Simulation summary

| crystal | space group | system | method | remark | result | observed |
|---|---|---|---|---|---|---|
| CdSnO2 | P4/nmm | - | rVV10 | - | formation energy from the elements -1.2 eV per atom | - |
| HfZrN2O | Cm | +3% biaxial strain parallel to (010) | HSE06@PBE | - | calculated energy band gap 3.0 eV | - |
| RbSrLaMoO6 | F-43m | - | DFT (PBEsol) | - | formation energy from the elements -2.7 eV per atom | - |
| RbO3Cl | R3m | uniaxial [1-100] strain of +1.6% | GW (G0W0 from PBE) | - | calculated min. direct gap 8.790 eV | - |
| Mg3N2O8 | P21/c | uniaxial [001] strain of -1% | PBE+D3 | - | conduction-band effective mass 0.50 m_0 | - |
| zincblende AlP | - | +0.75% biaxial strain parallel to (001) | DFT (r2SCAN) | - | volume 21 Å3/atom | - |
| InAuSb2 | C2/m | - | DFT (PBEsol) | doubtful | Fermi-surface average of v_F 8.341 10⁵ m/s | - |
| NbW2S6 | - | sheet, +2% biaxial strain in its plane | DFT (PBE) | - | density of states N(E) averaged over approximately E_F ± 0.2 eV 0.292 states/eV per atom | - |
| HfWTi2O8 | Cm | +4.5% uniaxial strain along [010] | MACE-MPA-0 (machine-learned potential) | - | volume 14 Å3/atom | - |
| AlN | P-6m2 | - | WC | doubtful: the gap is so narrow that the bands may be crossed or inverted | calculated energy band gap 0.1 eV | AlN (wurtzite, P63mc): band gap = 6.2 eV (298 K) |
| Hf3Nb2Se10 | I4/mmm | - | DFT (LDA) | doubtful: it includes the strain energy of another functional's geometry | formation energy from the elements -0.7 eV per atom | - |
| zincblende InN | - | +3% biaxial strain in (111), no Poisson relaxation | PET-MAD-S 1.6 (machine-learned potential) | - | softest optical mode frequency at q = 0 (negative if unstable) 411.1 cm-1 | - |
| YSc2In3N6 | C2/m | +0.5% biaxial strain parallel to (010) | DFT (PBE) | doubtful | conduction-band effective mass 0.21 m_0 | - |
| Li6NbAsO8 | P2 | - | DFT (PBEsol) | - | minimum first-shell distance around Li 1.977 Å; longest Li bond length in the first coordination shell 2.517 Å | - |
| Ti3C2 MXene | P63/mmc | 8 GPa | DFT (PBEsol) | - | volume 11 Å3/atom | - |
| ZrCo3Si4 | Pmm2 | fixed ZrTi3Si4 cell | DFT (PBE) | - | density of states N(E) averaged over approximately E_F ± 0.2 eV 0.728 states/eV per atom; spin polarization near the Fermi level -30.73 %; maximum local spin moment 1.083 Bohr magnetons | - |
| NbWS3Se | P3m1 | -1% biaxial strain parallel to (0001) | PBE+D3(BJ) | - | lattice constant a 3.217 Å; c 12.23 Å; density 6.845 g/cc; average nearest-neighbor distance ⟨d_NN⟩ 2.449 Å; minimum first-shell distance around S 2.420 Å; longest S bond length in the first coordination shell 2.432 Å | - |
| Rb2PdF6 | Fm-3m | -3% biaxial strain parallel to (001) | DFT (PBEsol) | - | static ε_r 5 | - |
| KBaFe4As4 | C2/m | +0.75% biaxial strain parallel to (100) | DFT (PBEsol) | - | longest As bond length in the first coordination shell 2.327 Å; strain along the (100) plane normal -1.059 % | - |
| SnPb3S4 | Cmmm | at 4 GPa | DFT (r2SCAN) | - | calculated energy band gap 0.0 eV | - |
| SnO2 | P42/nmc | - | PET-MAD-S 1.6+D3(BJ) (machine-learned potential) | - | volume 11 Å3/atom | SnO2 (P42/mnm): volume = 11.91 Å³/atom (diffraction) |
| ZrWAl6 | C2/m | - | SevenNet-l3i5 (machine-learned potential) | - | volume 16 Å3/atom | - |
| CaCu5 | P6/mmm | +1.5% biaxial strain in (0001), no Poisson relaxation | DFT (LDA) | - | density of states N(E) averaged over approximately E_F ± 0.2 eV 0.412 states/eV per atom | - |
| VSe2 | P-3m1 | - | MS2 | not the ground state | net magnetization 0.3 Bohr magnetons per atom | - |
| sigma-Ta2Al | - | - | r2SCAN+SOC | - | formation energy from the elements -0.3 eV per atom | formation enthalpy = -34.2 kJ/mol (298 K, Knudsen effusion mass spectrometry) |
| layered perovskite Na2La2Ti3O10 | - | 4 GPa | DFT (PBEsol) | - | relative change in volume ΔV/V_0 -2.831 % | - |
| GdCuInO4 | I4mm | 2 GPa | DFT (PBEsol) | - | maximum local spin moment 6.771 Bohr magnetons | - |
| Y2CrSbO7 | Imma | - | PBE+U | - | maximum local spin moment 2.960 Bohr magnetons | - |
| NbW2ReSe8 | Pmm2 | - | HSEsol | - | calculated min. direct gap 1.449 eV | - |
| InAlP2 | P-4m2 | under uniaxial strain of -3% in the [001] direction, other dimensions fixed | GFN1-xTB (tight binding) | without LO-TO splitting | highest-frequency Γ mode without LO–TO splitting 395 cm-1 | - |
| InSe | - | isolated sheet, ε_biax = +2% in plane | DFT (LDA) | - | strain energy 6.250 meV atom⁻¹; mean normal membrane stress (tension positive) 1.401 N/m | - |
| Y4GaN5 | R-3m | - | DFT (PBEsol) | - | density 6.185 g/cc; average nearest-neighbor distance ⟨d_NN⟩ 2.356 Å; lattice constant a 3.379 Å; c 40.36 Å; average Y-site bond length (6 nearest neighbors) 2.399 Å | - |